Computed values

A two-dimensional (2D) nanosheet of orthorhombic germanium monosulfide (space group Pnma, No. 62) (1 layer) was studied in LDA (remark: doubtful: it relaxed to a cell whose proportions differ from the given one's by over 8%), where its calculated minimum direct band gap equals 1.506 eV. Measurements on bulk GeS (Pnma) find a smallest direct gap of 1.6 eV (single crystal, room-temperature absorption).
Within PET-MAD-S 1.6 (machine-learned potential), the Li4MgHg2Ge (11-20) surface (space group R3m, No. 160) (4.6 Å film) is found to have a surface formation energy of 0.61 J/m².
A neutral native selenium interstitial in CuSe (copper(II) selenide) (space group P4/nmm, No. 129) (32-atom cell, Se-rich) was studied in PBE+D3(BJ), where its ΔE_f equals 0.96 eV.
Within PBEsol, AuCu (space group Pmmn, No. 59) (remark: doubtful) is found to have a lattice parameter along the a axis of 2.822 Å and a lattice parameter c of 5.784 Å.
Within PBE, the Sn3Te2 (010) surface (space group P2_1/m, No. 11) (6.0 Å film) is found to have a calculated minimum direct band gap of 0.339 eV.
Within PBEsol, a silicon-on-aluminum substitution in Ti4Al2CN (space group P-3m1, No. 164) (1 in 8) is found to have a substitutional energy of -0.44 eV.
Within r2SCAN, ordered TlSe0.5S0.5 (space group Ima2, No. 46) is found to have a mean atomic volume of 28.1 A^3/atom.
Within PBEsol, the InAl2SbAs2 (100) surface (space group Imm2, No. 44) (8.4 Å film) is found to have an electron affinity (EA) of 4.17 eV.
Within LAK, the neutral tantalum vacancy in perovskite potassium tantalate (40-atom cell, from the pure elements) (remark: doubtful: it includes the strain energy of another functional's geometry) is found to have a ΔE_f of 19.81 eV.
Ca substituting for Gd (site 2 of 2) in Gd2O3 (space group Ia-3) (1 in 16) was studied in PBEsol, where its cell spin magnetic moment equals 104 Bohr magnetons and its highest spin moment of any atom equals 6.761 Bohr magnetons.
Within rSCAN, YAl4N5 (space group R-3m) is found to have a calculated widest gap in the density of states around E_F of 0.720 eV and a calculated energy gap between occupied and unoccupied states of 0.720 eV.
Within PBE, Co2ZrSi2 (space group I4/mmm) is found to have a D(E) averaged from about 0.2 eV below to about 0.2 eV above E_F of 0.501 states/eV per atom.
rhombohedral bismuth (space group R-3m, No. 166) was studied in LDA, where its D(E) averaged from about 0.4 eV below to about 0.4 eV above E_F equals 0.236 states/eV per atom.
Within MEAM (force field), L10 CoPd is found to have a mean atomic volume of 12.9 A^3/atom.
Sb substituting for Ir in WIrO4 (space group I41md) (12.5% Sb) was studied in r2SCAN, where its lattice parameter along the a axis equals 6.516 Å, its lattice parameter c equals 6.353 Å, its mean distance between the dopant and its 6 nearest neighbours equals 2.167 Å and its per-atom volume change ΔV/V_0 equals 1.536 %.
A neutral vacancy in beta-tin silicon (space group I4_1/amd, No. 141) (32-atom cell) was studied in r2SCAN, where its D(E) averaged from about 0.4 eV below to about 0.4 eV above E_F equals 0.342 states/eV per atom.
Within revPBE, a thin film exposing the (110) face of ordered Cd0.5Zn0.5Te (about 9 Å thick) is found to have an electron affinity (EA) of 3.41 eV.
the PbFCl (11-20) surface (space group P6_3/mmc, No. 194) (8.5 Å film) was studied in SevenNet-l3i5 (machine-learned potential), where its surface formation energy equals 0.17 J/m².
Within r2SCAN, a thin film exposing the (110) face of IrAl (about 11 Å thick, with Zr for the outermost Al) is found to have a WF of 3.89 eV.
Neutral hydrogen at an interstitial site in WTiMo2S8 (space group P-6m2, No. 187) (36-atom cell, from the pure elements) was studied in rev-vdW-DF2, where its ΔE_f equals 1.40 eV.
the PbSiGe2 (11-20) surface (space group P3m1, No. 156) (10.4 Å film) was studied in LDA (remark: doubtful: it includes the strain energy of another functional's geometry), where its surface formation energy equals 0.73 J/m².
the wurtzite boron phosphide (10-10) surface (13.9 Å film) was studied in RPBE (remark: doubtful: it includes the strain energy of another functional's geometry), where its surface formation energy equals 1.47 J/m².
The (0001) surface of TaMo4 (space group R-3m) (18.2 Å film) was studied in SCAN (remark: doubtful: it includes the strain energy of another functional's geometry), where its surface formation energy equals 3.04 J/m².
Within PBEsol, the CuZnO2 (110) surface (space group Pmma, No. 51) (5.9 Å film) is found to have a D(E) averaged from about 0.2 eV below to about 0.2 eV above E_F of 0.681 states/eV per atom.